Simulation summary

## 6H-Ba₄Ta₂O₉ (P6₃/m), H_O (5-fold site), substitution level 1/18
MN15-L results
total spin magnetic moment of the cell: 1 μB
highest spin magnetic moment among all atomic sites: 0.288 μB

## (001)-oriented V₄Rh surface (C2/m), film 13.1 angstroms in thickness
DFT-r2SCAN results
average nearest-neighbor distance: 2.472 angstrom
distance between the top and bottom atomic planes of the slab: 12.22 angstrom
shortest interatomic distance: 2.383 angstrom

## wolframite-type ScNbO4 (P2/c)
rev-vdW-DF2 results
calculated largest eigenvalue gap in the neighborhood of the Fermi level: 3.553 eV
calculated gap between the highest occupied and lowest unoccupied levels: 3.553 eV
measured: band gap = 4.8 eV (monoclinic wolframite-type, powder, UV-vis diffuse reflectance)

## MgCoGe (P4/nmm)
LAK results
DOS within ~0.4 eV of E_F: 0.450 states/eV per atom

## (110)-oriented Co₂Ni₃ surface (I4/mmm), film 6.9 angstroms in thickness
WC results
remark: doubtful: it includes the strain energy of another functional's geometry
γ_surf: 3.11 J m-2

## (11-20)-oriented CuTiGe surface (P6₃mc), film 8.1 angstroms in thickness
WC results
work function Φ: 4.33 eV

## FeCo₃Pd₂ (P-3m1)
PET-OMat-S (machine-learned potential) results
atomic volume: 12.7 Å³ per atom

## Ca2AuGa (P4/mmm)
HISS+SOC results
remark: doubtful
Fermi velocity averaged over the Fermi surface: 6.968 10⁵ m/s

## (11-20)-oriented Nd₂O₂S surface (P-3m1), film 3.9 angstroms in thickness
PET-OMat-S (machine-learned potential) results
γ_surf: 0.89 J m-2

## IrS₂O₈ (C2/m), Cl_O (site 1 of 3), substitution level 1/24
DFT (LDA) results
remark: doubtful: the cells may be in different spin or electronic states, so their differences needn't come from the stated change
total spin magnetic moment of the cell: 0.241 μB
highest spin magnetic moment among all atomic sites: 0.295 μB

## Sn₂SSe₃ (Cm)
HSE06+D3 results
lattice parameter a: 26.06 angstrom
unit-cell edge length b: 3.773 angstrom
cell length c: 6.526 angstrom
mass density: 5.412 g/cm3
average nearest-neighbor distance: 2.636 angstrom
lattice angle β of the conventional cell: 104.4 deg

## LaYPd₅Ga₂ (P4/mmm), Cd_Ga, substitution level 1/8
DFT-r2SCAN results
DOS within ~0.4 eV of E_F: 0.479 states/eV per atom

## Mg₂Y₃Au₂AgIn (Amm2)
PET-OMat-S (machine-learned potential) results
remark: doubtful: it relaxed to a cell whose proportions differ from the given one's by over 8%
atomic volume: 23.2 Å³ per atom

## (001)-oriented RbHgSbSe₃ surface (P2₁/c), film 8.4 angstroms in thickness
HISS results
calculated energy gap: 2.56 eV
measured: bulk RbHgSbSe3 (P21/c): band gap = 1.7 eV (powder, diffuse reflectance)

## SnSe (P2₁/m), sheet, 2-layer stack
DFT-HSE06 results
remark: doubtful: the cells may differ in a second way, such as a distortion that only some of them made, so their differences needn't come from the stated change
E_vac − E_CBM: 3.36 eV
measured: SnSe (orthorhombic (GeS-type, Pnma)): electron affinity = 4.03 eV ((100) face, photoemission plus optical absorption)

## TaMoN (P4/nmm), Co substituting for Mo, 1 in 8
DFT-HSE06 results
DOS within ~0.4 eV of E_F: 0.253 states/eV per atom
spin polarization P close to the Fermi level: 6.50 %
total spin magnetic moment of the cell: 2.45 μB
highest spin magnetic moment among all atomic sites: 2.025 μB

## (001)-oriented Cu₃ZnAl₂ surface (Imma), film 6.3 angstroms in thickness
r2SCAN+rVV10 results
work function Φ: 4.80 eV

## (10-10)-oriented MgLaNi₂As₂ surface (P-3m1), film 10.7 angstroms in thickness
DFT (LDA) results
remark: doubtful: it includes the strain energy of another functional's geometry
γ_surf: 1.65 J m-2

## (110)-oriented VFe₂Pt₃ surface (P4/mmm), film 7.6 angstroms in thickness
DFT-r2SCAN results
remark: doubtful
average nearest-neighbor distance: 2.640 angstrom
distance between the top and bottom atomic planes of the slab: 5.992 angstrom
shortest interatomic distance: 2.601 angstrom

## ZrTiTe4 (P2/m), Na substituting for Zr, 1 in 4
SCAN+rVV10 results
DOS within ~0.4 eV of E_F: 0.387 states/eV per atom

## Ti₂V₂Mn (I4/mmm)
DFT-PBEsol results
elastic stiffness constant C33: 266.8 GPa
elastic stiffness constant C44: 10.78 GPa
Hill-averaged Poisson ratio: 0.404

## CuHg2BSe3S (P1)
vdW-DF-cx results
remark: doubtful: it includes the strain energy of another functional's geometry
energy of mixing ΔE_mix (reference states: CuHg₂BS₄ and CuHg₂BSe₄, both in space group I-4): -1.832 meV per atom

## (001)-oriented TaW₂Mo₈ surface (C2/m), film 5.9 angstroms in thickness
DFT-HSE06 results
calculated energy gap: 0.00 eV

## IrNiCuAl (F-43m)
rVV10 results
DOS within ~0.2 eV of E_F: 0.471 states/eV per atom
Fermi velocity averaged over the Fermi surface: 4.337 10⁵ m/s

## La₈SnBi₃Te₄ (R-3m)
DFT-PBEsol results
DOS within ~0.4 eV of E_F: 0.445 states/eV per atom

## YZrSb (I4/mmm), Pb_Sb, substitution level 1/10
DFT-r2SCAN results
DOS within ~0.4 eV of E_F: 0.927 states/eV per atom

## Hf₄TiSSe₉ (Cm), sheet, 1-layer slab
HSE06+D3 results
calculated E_g (direct): 1.005 eV

## SnSe₅ (C2/m), Pb_Sn, substitution level 1/6
rVV10 results
energy of substitution: 0.84 eV

## HfSe₃ (P2₁/m), Ru_Hf, substitution level 1/8
rVV10 results
DOS within ~0.4 eV of E_F: 0.234 states/eV per atom

## UBiTe (P4/nmm), (100) surface, 10.9 Å film
DFT-PBEsol results
γ_surf: 0.79 J m-2

## YbPb₃, (111) film, approx. thickness 8 Å, Pd instead of the outermost Pb
DFT-PBEsol results
calculated energy gap: 0.00 eV

## KAg3Cl5F (Amm2)
DFT-r2SCAN results
atomic volume: 24.2 Å³ per atom